r2SCAN gives TiVFe6(112) in #123 a workfunction of 4.74 eV.
r2SCAN gives the (105) surface of ThCr2Si2-type LaCo2Si2 in I4/mmm a workfunction of 3.22 eV.
r2SCAN gives Ba5GeBr4(001) in #87 a workfunction of 1.69 eV.
r2SCAN predicts that Zr3GeC(130) in #63 has a workfunction of 3.92 eV.
r2SCAN predicts that Hf2ZnN(10-10) in #194 has a workfunction of 3.53 eV.
r2SCAN predicts that NbMo6(21-37) in #166 has a workfunction of 3.95 eV.
r2SCAN predicts that Au5Sn4Sb(10-14) in #166 has a workfunction of 4.44 eV.
r2SCAN predicts that the (01-18) surface of ScFeCo2 in R-3m has a workfunction of 3.94 eV.
r2SCAN predicts that ZrPd6Cu(201) in #123 has a workfunction of 4.68 eV.
r2SCAN predicts that VRh4Pt4(211) in #139 has a workfunction of 4.79 eV.
r2SCAN gives Zn3Al2(01-18) in #166 a workfunction of 4.15 eV.
r2SCAN predicts that Ti6In2O(001) in #12 has a workfunction of 4.35 eV.
r2SCAN predicts that the (112) surface of HfMnSi in Pnma has a workfunction of 4.22 eV.
PBEsol predicts that V3Fe(321) in #223 (without spin polarization) has a workfunction of 4.04 eV.
r²SCAN+rVV10 predicts that the (10-11) surface of Au3In2 in P-3m1 has a workfunction of 4.53 eV.
PBEsol predicts that the (0001) surface of Cs8NaAu6 in R-3 has a workfunction of 1.58 eV.
r2SCAN predicts that Rb3Tl3Bi2(041) in #63 has a workfunction of 2.47 eV.
r2SCAN gives the (105) surface of Ba2MnZn2Sb2O2 in I4/mmm a workfunction of 3.06 eV.
r2SCAN predicts that YSn2(041) in #63 has a workfunction of 4.27 eV.
r²SCAN+rVV10 gives the (112) surface of CaNiIn4 in Cmcm (no spin) a workfunction of 3.99 eV.
r2SCAN predicts that TbMn2Ge2(001) in #139 has a workfunction of 3.12 eV.
r2SCAN predicts that ErMn2Si2(112) in #139 has a workfunction of 4.02 eV.
r²SCAN+rVV10 predicts that terbium monobismuthide(211) in #221 has a workfunction of 3.57 eV.
r²SCAN+rVV10 gives AuSb(100) in #225 a workfunction of 4.63 eV.
r2SCAN gives the (201) surface of Y2InGa2 in P4/mbm a workfunction of 3.90 eV.
r2SCAN predicts that Al2C(10-10) in #194 has a workfunction of 3.28 eV.
r2SCAN predicts that Zr5Al3C(0001) in #193 has a workfunction of 3.46 eV.
r2SCAN gives ordered ZrIn0.8Al0.2(110) in #123 a workfunction of 3.88 eV.
r2SCAN predicts that B1 yttrium monoantimonide(100) has a workfunction of 4.07 eV.
r2SCAN gives Fe8Co2Si(010) in #12 a workfunction of 4.83 eV.
r²SCAN+rVV10 predicts that the (310) surface of Ac3Zn2Si4 in C2/m has a workfunction of 3.41 eV.
In experiments on LaFeSi (P4/nmm), the work function is 3.2 eV (powder). r2SCAN gives LaFeSi(001) in #129 a workfunction of 2.14 eV.